PBEsol+DMFT at 600 K predicts that Mn3SiN4 (No. 121) (double counting: following, kelvin: 600) has a magnetic-ion share of the DMFT DOS at the gap edge where that share is smaller (0 if gapless or if a wide band sets the gap) of 0.0 %. r²SCAN+U predicts that Na5V2N2F10 (P-1) has a magnetization M of 0.1 μ_B/atom. r²SCAN+U predicts that NaCoF4 (No. 14) has a heat of formation of -2.5 eV per atom. DFT-r2SCAN gives CaAg2 (No. 74) a ρ of 6.15 g/cm^3, an energy relative to competing phases of -27 meV/atom, an atomization energy per atom of 2.89 eV per atom and a DOS at the Fermi level of 0.36 per eV per atom. r²SCAN+rVV10 gives Ac2InSe4Cl (No. 12) an atomic volume of 27 A^3/atom. r²SCAN+U predicts that KTi2F7 (C2/c) has a theoretical min. direct gap of 1.84 eV. r²SCAN+rVV10 gives Cu2MgBr4 (No. 111) a ρ of 4.41 g/cm^3 and an atomization energy per atom of 3.15 eV per atom. the learned potential PET-OMATPES, at its own relaxed structure and not DFT's predicts that V2RuBe (Fm-3m) has a MLIP-relaxed volume of 12.53 A^3/atom, a MLIP formation energy of -0.065 eV per atom and an energy relative to competing phases (MLIP) of 278 meV/atom. DFT-r2SCAN predicts that CsMn2P2 (No. 139) has a compression modulus of 30 GPa. DFT-r2SCAN predicts that LaCoSi3 (No. 107) has a G-modulus of 75.5 GPa and an elastic modulus (E) of 187 GPa. DFT-r2SCAN gives CaMgZnBi2 (P3m1) a magnetization M of 0.0 μ_B/atom. DFT-PBE predicts that Heusler Ru2NbAl has a magnetization M of 0.0 μ_B/atom. DFT-r2SCAN gives Hf3BeN (No. 63) a ρ of 12.06 g/cm^3, an energy relative to competing phases of -17 meV/atom, an atomization energy per atom of 6.45 eV per atom and a DOS at the Fermi level of 0.66 per eV per atom. r²SCAN+rVV10 predicts that thiogallate-type cadmium aluminum selenide has a magnetization M of 0.0 μ_B/atom. DFT-r2SCAN gives Mo5RuH5 (No. 156) a heat of formation of 0.0 eV per atom. DD-r²SCANH with spin-orbit coupling gives PdPS (Pbcn) a theoretical E_gap of 1.5 eV. In experiments on PdPS (Pbcn), the band gap is 1.45 eV. DFT-PBE gives CaBe2N2 (Pnma) a heat of formation of -0.9 eV per atom. DFT-r2SCAN predicts that 3R-LaCuO2 has a G-modulus of 27 GPa and an elastic modulus (E) of 75 GPa. GW (G0W0 from r²SCAN) gives RbAuCl3 (No. 12) (start: r²SCAN) a theoretical E_gap of 1.2 eV. DFT-PBE predicts that nitrate of potash (No. 108) has an atomic volume of 15 A^3/atom. Measurements on KNO3 (R3m) find a volume of 15.92 Å³/atom (diffraction). DFT-PBE predicts that barium difluoride (No. 4) has an atomic volume of 20 A^3/atom. In the lab, BaF2 (Fm-3m) shows a volume of 19.86 Å³/atom (diffraction). DFT-r2SCAN gives SrZn2 (No. 74) a compression modulus of 40 GPa. DFT-r2SCAN gives Cs2CuAgH4 (No. 5) a ρ of 4.35 g/cm^3, an energy relative to competing phases of -4 meV/atom and an atomization energy per atom of 2.35 eV per atom. DFT-r2SCAN predicts that Ni2ZnGeSi (No. 156) has an atomic volume of 13 A^3/atom. DFT-r2SCAN gives Bi2Th3O7Se2 (No. 164) a heat of formation of -2.9 eV per atom. r²SCAN+rVV10 predicts that Sc2CBr2 (P-3m1) has a heat of formation of -1.5 eV per atom. rev-vdW-DF2 gives ZnGe3As2 (I-4m2) a ρ of 5.15 g/cm^3, an energy relative to competing phases of 22 meV/atom and a DOS at the Fermi level of 0.06 per eV per atom. DFT-r2SCAN gives Sr2CaF6 (No. 71) a magnetization M of 0.0 μ_B/atom. DFT-r2SCAN gives MgRhIn2 (No. 63) a heat of formation of -0.4 eV per atom. DFT-PBE gives UGa2 (No. 191) a max. atomic moment of 2.26 Bohr magnetons, a Js of 0.00 T, an absolute spin polarisation at the Fermi level of 0.0 % and an energy gain of the FM state over the most stable alternative spin configuration of -41 meV per magnetic atom. Experiment gives it an ordered moment of 3 μB (for U, neutron diffraction) and a saturation moment per atom of 0.903 μB (AlB2 type, single crystal, 4.2 K). DFT-PBE predicts that Ba2OsO6 (Fm-3m) has an atomic volume of 16 A^3/atom. r²SCAN+U gives manganic fluoride (No. 15) a theoretical min. direct gap of 0.74 eV.